Calculated properties

CuAu-ordered In0.5Ga0.5Sb, +0.5% (001) biaxial strain
functional: CHGNet 0.3.0 (machine-learned potential)
lowest optical phonon at the zone centre (negative if imaginary): 35.76 cm⁻¹

Sr2TiNbO6 in P4/mmm
functional: DFT-PBE
formation energy: -3.03 eV/atom

TiCo2Al intermetallic in P4/mmm
functional: LAK
remark: doubtful
density of states within about 0.2 eV of the Fermi level: 0.326 states/eV per atom
mean Fermi velocity: 4.939 10⁵ m/s
spin polarisation near the Fermi level: 63.54 %
largest spin moment on one atom: 1.061 μB
expt.: TiCo2Al (Fm-3m): ordered moment 0.35 μB (for Co)

indium scandium oxide (In3ScO6) in R-3, ordered R-3 structure with 50% unlike-atom pairs
functional: MACE-MPA-0 (machine-learned potential)
formation energy: -2.19 eV/atom

ordered TiSi0.5Ge0.5 in C2/m, -1.2% (001) biaxial strain
functional: DFT-PBEsol
lattice constant a: 8.285 Å
lattice constant b: 3.584 Å
lattice constant c: 4.419 Å
density: 5.514 g/cm³
mean distance to the nearest neighbour: 2.586 Å
shortest distance from Si to its first shell of neighbours: 2.576 Å

B1-MoN in Fm-3m
functional: DFT-PBEsol
volume: 9.9 Å³/atom
expt.: MoN (P63mc): volume 10.01 Å³/atom (diffraction)

copper selenide (Cu2Se) in Pn-3m, under 4.5 GPa
functional: PET-OMat-S (machine-learned potential)
volume: 22.0 Å³/atom
expt.: Cu2Se (F-43m) at ambient pressure: volume 16.60 Å³/atom (diffraction)

GaP in R-3m, +1% biaxial strain in the (11-20) plane
functional: GFN1-xTB (tight binding)
energy relative to the unstrained cell: 1.950 meV/atom
mean in-plane stress, positive in tension: 1.309 GPa

Ge2SiN4 in Pm
functional: PBE+D3(BJ)
remark: doubtful
hole mass (harmonic mean over directions): 8.486 m_e

beryllium palladium fluoride (BePdF6) in R-3, -2.4% (0001) biaxial strain
functional: HSE06@PBE
calculated smallest direct gap: 3.706 eV

Ga2Sn intermetallic in P6_3/mmc
functional: RPBE
remark: doubtful: it includes the strain energy of another functional's geometry
formation energy: 0.11 eV/atom

yttrium zinc oxide (Y2ZnO4) in R3m, -3% (11-20) biaxial strain
functional: PET-OMat-S (machine-learned potential)
volume: 14.3 Å³/atom